[GGA-PBEsol] RhPd2, (0001) film, about 14 Å thick ({111} on the underlying cubic axes), with Pt for the outermost Pd: net magnetic moment μ = 0.0 μ_B/atom
[PW91] CoFe in P21/m, (010) surface, 16.0 Å film: net magnetic moment μ = 2.2 μ_B/atom
[WC] Fe2O3 in R-3c, (0001) surface, 6.6 Å film: net magnetic moment μ = 0.9 μ_B/atom
[GGA-PBEsol] Fe₂CoNi in P4/mmm, (110) slab, 6.8 Å film: net magnetic moment μ = 1.8 μ_B/atom
[r²SCAN] Co in Fm-3m: net magnetic moment μ = 1.8 μ_B/atom [measured: saturation moment per atom = 1.7 μB (close-packed cubic)]
[optB88-vdW] bcc Fe, (111) slab, 6.4 Å film: net magnetic moment μ = 2.4 μ_B/atom
[rev-vdW-DF2] Cr₂MoS₆ in C2/m, 2D sheet, 2 layers: net magnetic moment μ = 0.2 μ_B/atom
[rev-vdW-DF2] MnFeSe2 in P-4m2, sheet, 4 layers: net magnetic moment μ = 0.7 μ_B/atom
[PBE+U] rutile VO2 in P42/mnm, (001) surface, 4.3 Å film: net magnetic moment μ = 0.3 μ_B/atom
[GGA-PBE] LiFeAs in P4/nmm, (100) slab, 7.6 Å film: net magnetic moment μ = 0.6 μ_B/atom
[GGA-PBE] NiAs-type CrSb: net magnetic moment μ = 1.4 μ_B/atom
[GGA-PBE] MnAs in Pnma, (100) slab, 8.1 Å film: net magnetic moment μ = 1.3 μ_B/atom
[r²SCAN] C40 VSi₂ in P6₄22, (0001) slab, 8.5 Å film: net magnetic moment μ = 0.3 μ_B/atom
[r²SCAN] Mn₅Pt₃Ni₄ in Pm (remark: not the ground state): net magnetic moment μ = 1.9 μ_B/atom
[r²SCAN] Ru2FeSn in Fm-3m, (110) surface, 8.7 Å film: net magnetic moment μ = 1.1 μ_B/atom
[GGA-PBEsol] ZrVSe4 in Pc, (010) surface, 12.6 Å film: net magnetic moment μ = 0.2 μ_B/atom
[BLYP] CoCu3 in Pmmm, (110) surface, 6.1 Å film: net magnetic moment μ = 0.4 μ_B/atom
[WC] GdTl₃ in Pm-3m: net magnetic moment μ = 1.8 μ_B/atom
[WC] Fe₅Ni₂ in C2/m: net magnetic moment μ = 1.8 μ_B/atom
[LDA] Fe₂CoAu in Pmmm, (110) slab, 4.3 Å film: net magnetic moment μ = 1.9 μ_B/atom
[GGA-PBE] VAlBi in P3₁12, (0001) slab, 12.1 Å film (remark: doubtful): net magnetic moment μ = 0.2 μ_B/atom
[WC] VCo2Al in Fm-3m, (110) surface, 6.0 Å film: net magnetic moment μ = 0.0 μ_B/atom
[PBE+D3(BJ)] Fe₂STe in P2₁/m, 2D sheet, 1 layer (remark: doubtful): net magnetic moment μ = 0.2 μ_B/atom
[rev-vdW-DF2] NiClI in R3m, 2D sheet, 1 layer: net magnetic moment μ = 0.7 μ_B/atom
[GGA-PBEsol] TiNbO₄ in I-4m2, (100) slab, 5.9 Å film: net magnetic moment μ = 0.0 μ_B/atom
[r²SCAN] VMo₂GeSi₅ in Cm, (010) slab, 6.8 Å film: net magnetic moment μ = 0.2 μ_B/atom
[GGA-PBEsol] Fe₂CoNiB₂ in Fmm2, (110) slab, 5.4 Å film: net magnetic moment μ = 1.0 μ_B/atom
[r2SCAN+D3(BJ)-ATM] Li₂VAlO₄ in Pmmn, (100) slab, 10.1 Å film: net magnetic moment μ = 0.2 μ_B/atom
[r2SCAN+rVV10] CdCl2-type CoCl₂, 2D sheet, 2 layers: net magnetic moment μ = 1.0 μ_B/atom
[GGA-PBEsol] Ta₂NbVSe₁₆ in I422: net magnetic moment μ = 0.0 μ_B/atom
[GGA-PBEsol] Fe2CoPd in P4/mmm: net magnetic moment μ = 1.9 μ_B/atom
[PBEsol+U] GdFe₃ in R-3m: net magnetic moment μ = 3.0 μ_B/atom [measured: net moment = 0.403 μB/atom (at 2 K, by SQUID magnetometry, on a polycrystal)]